First-principles data

compound & space group & case & expt. & theory & theoretical E_gap [eV] \\
\hline
LuTiNO2 & I212121 & - & - & SCAN0 & 3.45 \\
InGa3NAs3 & Pm & +3% biaxial strain in the (010) plane & - & LDA & 0.00 \\
Ag3TaSSe3 & R3m, #160 & (0001)-plane biaxial strain: -2.25% & - & HSE06 & 2.38 \\
ZnO & F-43m & +1.5% uniaxial strain along [001] & unstrained ZnO (zinc blende, F-43m): band gap = 3.27 eV & HSE12s & 2.79 \\
RhPt2 & Immm, #71 & - & - & optB86b-vdW & 0.00 \\
RbNaTeCl6 & P312, #149 & uniaxial strain ∥ [1-100]: -2.4% & - & r2SCAN & 3.41 \\
Ba4Cu & Pm-3m, #221 & in the unit cell of Ba4Pt & - & WC & 0.00 \\
Cu2GaAlSe4 & I-42m, #121 & - & CuAl0.5Ga0.5Se2 (alloy): band gap = 2.21 eV (single crystal, 10 K, from A exciton series, wavelength-modulated reflectivity) & WC & 0.16 \\
TaIrRhZn & I-4m2, #119 & uniaxial strain ∥ [001]: +1.5% & - & PBEsol & 0.00 \\
mercury(II) fluoride (HgF2) & Pnma, #62 & - & - & LDA (VWN) & 0.56 \\
MgGeO3 & P21/m & +3.6% biaxial strain in the (001) plane & unstrained MgGeO3 (Pbca): optical gap = 5.68 eV (polycrystal, 295 K, diffuse reflectance) & rVV10 & 2.35 \\
Pd2NiSn & Fm-3m, #225 & in the unit cell of Pd2AgSn & - & LDA & 0.00 \\
Cd2SeS & P3m1, #156 & 3:3 superlattice & - & HISS & 2.01 \\
scheelite-type hafnium orthosilicate & I41/a, #88 & - & HfSiO4 (amorphous): band gap = 6.0 eV & PBEsol & 4.87 \\
TaMo2 & Cmme, #67 & - & - & PBEsol & 0.00 \\
CoFe7 & Fm-3m & - & - & HSE06 & 0.00 \\